First-principles data

compound	symmetry	system	theory	calculated band gap [eV]	expt.
Mg1 S2	R-3m, rhombohedral	-	HSE06	2.08	-
tellurium dioxide (TeO2)	C2, monoclinic	(100)-plane biaxial strain: +1.5%	HISS	4.91	unstrained TeO2 (P41212): band gap 3.58 eV (powder, 295 K, diffuse reflectance)
Ba1 Ca1 O1 S1	P63mc, hexagonal	-	AK13	5.28	-
Al3 As1 Ga3 N5	P3m1, trigonal	-	HSE06	0.00	-
Pb2 S1 Te4 Zn3	R3m, rhombohedral	-	HSE06	0.92	-
Au2 Ge1 Hg1 S1 Se2 Te1	P1, triclinic	-	HSE06	1.13	-
Al3 As5 Ga2	Cm, monoclinic	under 4 GPa	r²SCAN	1.71	-
silver metaborate (AgBO2)	C2/m, monoclinic	-	HSE12s	3.45	-